First-principles data

Formula & Symmetry & System & Functional & Result & observed \\
\hline
monoclinic In₄AlAs₄Bi & Cm & - & DFT (r2SCAN) & average volume per atom 29 Å³/atom & - \\
orthorhombic V₃O₇ & Pmmn & - & r²SCAN+D3(BJ) & theoretical largest spacing between adjacent energy levels near the Fermi level 1.561 eV; theoretical HOMO-LUMO energy gap ΔEHL 0.000 eV & - \\
La5NO2Se4 & C2/m & - & DFT (r2SCAN) & average volume per atom 24 Å³/atom & - \\
HfNi4Au & F-43m & neutral Au-on-Ni antisite, 24-atom cell & DFT (r2SCAN) & average outward displacement of the defect's nearest neighbors 0.075 angstrom; maximum displacement of a host atom from its unrelaxed position 0.083 angstrom & - \\
monoclinic AsP & C2/m & free-standing 2D crystal, 3 monolayers & DFT (PBEsol) & CBM depth below vacuum 4.5 eV & - \\
BaCuAs & P213 & neutral Ba interstitial, 24-atom cell, from the pure elements & DFT (PBEsol) & energy of formation 3.6 eV & - \\
hexagonal RhLa₂As₂ & P6₃/mmc & - & r²SCAN+rVV10 & density of states within about 0.2 eV of the Fermi energy 0.648 states/eV per atom & - \\
monoclinic ordered GaSe₀.₇₅S₀.₂₅ & Cm & free-standing 2D crystal, 1-layer-thick film & PBEsol+D3 & theoretical minimum direct energy gap 2.186 eV & - \\
tetragonal Os₂PuSi₂ & I4/mmm & - & PBEsol+SOC & net magnetic moment μ 0.9 Bohr magnetons per atom & - \\
orthorhombic Nb₂Ag₅ZnS₈ & C222 & two widely spaced dopants & DFT (r2SCAN) & theoretical largest spacing between adjacent energy levels near the Fermi level 1.079 eV; theoretical HOMO-LUMO energy gap ΔEHL 0.375 eV & - \\
tetragonal Ir₄LaB₄ & P4₂/n & phosphorus incorporated on the boron sublattice (P_B), substituted fraction x = 1/16 & DFT (r2SCAN) & a 7.783 angstrom; lattice constant c 3.972 angstrom; avg. dopant–NN distance (5 neighbors) 2.232 angstrom; volume change per atom 2.002 % & - \\
cubic Sc₃ZrN₄ & Pm3̄m & - & DFT (PBEsol) & density of states within about 0.4 eV of the Fermi energy 0.149 states/eV per atom & - \\
Ruddlesden–Popper V₂Sr₃O₇ & - & - & PBEsol+DMFT & largest paramagnetic-state d-shell local moment at long times 0.433 μB; maximum instantaneous local moment of a d shell 1.574 μB & - \\
tetragonal Zn₄PdPt₅(101) surface & P4/mmm & thickness t = 11.1 Å & HISS & density of states within about 0.2 eV of the Fermi energy 0.313 states/eV per atom & - \\
cubic AlTlFr₂F₆(110) surface & Fm3̄m & thickness t = 9.6 Å & DFT (r2SCAN) & surface energy σ 0.3 J/m2 & - \\
tetragonal PdRhFe₂ & P4/mmm & neutral vacant palladium site (Va_Pd), 32-atom cell, μi = μi(pure element) & SevenNet-l3i5 (machine-learned potential) & energy of formation 1.5 eV & - \\
tetragonal CrV₃(110) surface & P4/mmm & thickness t = 4.1 Å & DFT (PBEsol) & density of states within about 0.2 eV of the Fermi energy 1.630 states/eV per atom & - \\
cubic PdRb₂F₆ & Fm3̄m & - & DFT (PBEsol) & E_f -2.1 eV per atom & - \\
tetragonal NiSiP₂ & P4̄m2 & neutral phosphorus antisite on the nickel site (P_Ni), periodic cell with 32 atoms & PBEsol+DMFT & largest paramagnetic-state d-shell local moment at long times 0.089 μB; maximum instantaneous local moment of a d shell 1.009 μB & - \\
tetragonal ordered Mg₀.₄Cd₀.₆Te(100) surface & I4̄m2 & thickness t = 6.9 Å & hybrid DFT (HSE06) & theoretical minimum direct energy gap 2.496 eV & Mg0.4Cd0.6Te (alloy, F-43m): band gap 2.35 eV (film, 5 K) \\
CaLa2Cu3 & P4/mmm & Sr substituting for La, 1 in 8 & DFT (r2SCAN) & ΔE_sub 0.4 eV & - \\
YRu6P4 & P-6m2 & neutral P-on-Ru antisite (11-fold site), 33-atom cell & HSE12s & density of states within about 0.4 eV of the Fermi energy 0.258 states/eV per atom & - \\
rhombohedral Fe₂La₃Sb₃O₁₄ & R3̄m & - & DFT (PBEsol) & net magnetic moment μ 0.4 Bohr magnetons per atom & - \\
TiAuZn2 & - & (110) film, about 9 Å thick & rVV10 & density of states within about 0.2 eV of the Fermi energy 0.646 states/eV per atom & - \\